Simulation summary

[LDA] cubic ZnS, (001) biaxial strain, ε = -1.2%: electron effective mass m* = 0.17 m0; vs measured: unstrained ZnS (zincblende, F-43m): electron mass = 0.34 m_e (average mass at zone centre)
[PET-OMAD-S (machine-learned potential)] BaAu2Se2 in I4/mmm: cell volume per atom = 23.4 Å³ per atom
[GGA-PBEsol] Ga₂AlPAs₂ in Imm2: orientationally averaged effective hole mass (harmonic average) = 0.167 m0, G_VRH = 44.26 GPa, Young's modulus (Voigt–Reuss–Hill average) = 111.0 GPa, ν_VRH = 0.254, estimated Vickers hardness (empirical correlation) = 6.683 GPa
[GGA-PBE] hcp K: average DOS within approximately ±0.2 eV of the Fermi level = 0.745 states/eV per atom, mean magnitude of the group velocity on the Fermi surface = 7.911 10⁵ m/s, total energy with respect to the body-centered cubic phase = 1.18 meV/atom
[AM05] SrMg2N2 in P4mm: electron effective mass m* = 0.21 m0
[GGA-PBE] Li2TaNbO6 in R-3, at 3 GPa: orientationally averaged effective hole mass (harmonic average) = 1.706 m0
[WC+SOC] hexagonal WC in P-6m2, +1.2% shear strain between [1-100] and [11-20]: average DOS within approximately ±0.2 eV of the Fermi level = 0.156 states/eV per atom, mean magnitude of the group velocity on the Fermi surface = 4.827 10⁵ m/s
[GGA-PBEsol] ZnSnN₂ in R-3m (remark: doubtful: the cell is unstable against strain in DFT): C44 = 23.07 GPa, ν_VRH = 0.389, longitudinal sound velocity vl (polycrystalline) = 5.563 km/s, shear sound speed (polycrystalline) = 2.373 km/s, elastic Debye temperature θD = 358.0 K
[SevenNet-l3i5 (machine-learned potential)] CoAuNi₂Si₄ in Pm: ΔHf = -0.33 eV atom⁻¹
[MACE-MPA-0 (machine-learned potential)] CdHg₅Te₆ in P31m: G_VRH = 13.00 GPa, Young's modulus (Voigt–Reuss–Hill average) = 34.64 GPa, C11 = 54.78 GPa, C12 = 29.72 GPa, C13 = 21.08 GPa, C33 = 56.99 GPa
[r²SCAN] Sr3FeGe5O14 in C2: maximum site-projected spin moment = 3.680 μB
[MACE-MPA-0+D3(BJ) (machine-learned potential)] ZrTiS₄ in P-3m1, +1.8% shear, axes [0001] and [1-100] (remark: without LO-TO splitting): highest phonon wavenumber at q = 0 (without LO–TO splitting) = 344 cm-1
[GGA-PBEsol] CaZnO₂ in P3m1: calculated minimum direct energy gap = 1.700 eV
[SevenNet-l3i5 (machine-learned potential)] wurtzite CuCl, (0001) biaxial strain, ε = -1%: lowest optical phonon frequency at Γ (imaginary shown as negative) = 32.24 cm-1
[GGA-PBEsol] YNbO₄ in P2/c, (010) biaxial strain, ε = -1%: lowest optical phonon frequency at Γ (imaginary shown as negative) = 144.2 cm-1, mean clamped-ion dielectric constant = 4.992, directionally averaged long-wavelength refractive index = 2.234
[r2SCAN+rVV10] Hf₃SnS₈ in P-3m1: orientationally averaged effective hole mass (harmonic average) = 0.886 m0
[GGA-PBEsol] vacancy-ordered double perovskite K₂TiCl₆: cell volume per atom = 25.5 Å³ per atom; vs measured: volume = 26.08 Å³/atom (diffraction)
[PET-OMAD-S (machine-learned potential)] InGaSb₂ in R-3m: cell volume per atom = 25.2 Å³ per atom
[GGA-PBEsol] HgMn₅Se₂Te₄ in P3m1: maximum site-projected spin moment = 4.346 μB
[r2SCAN+D3(BJ)] H₄ScNF₄ in I4/mcm, at 6 GPa: theoretical density = 2.579 g/cm³, average nearest-neighbor distance = 1.496 Å, minimum first-shell distance around Sc = 1.958 Å, distance from Sc to its farthest first-shell neighbor = 1.986 Å
[PBE0] MgZn₅S₆ in P3m1: calculated bandgap energy = 4.02 eV
[SevenNet-0 (machine-learned potential)] In₃ScO₆ in R3: G_VRH = 56.43 GPa, Young's modulus (Voigt–Reuss–Hill average) = 151.0 GPa, C11 = 253.6 GPa, C12 = 139.4 GPa, C13 = 109.6 GPa, C33 = 197.1 GPa
[vdW-DF-cx] Mg₃Cd₂O₅ in I4/mmm, (100) biaxial strain, ε = +1.2%: electron effective mass m* = 0.21 m0
[GGA-PBE] ScAu₂FeO₄ in C2/m, (001) biaxial strain, ε = +1%: cell volume per atom = 13.6 Å³ per atom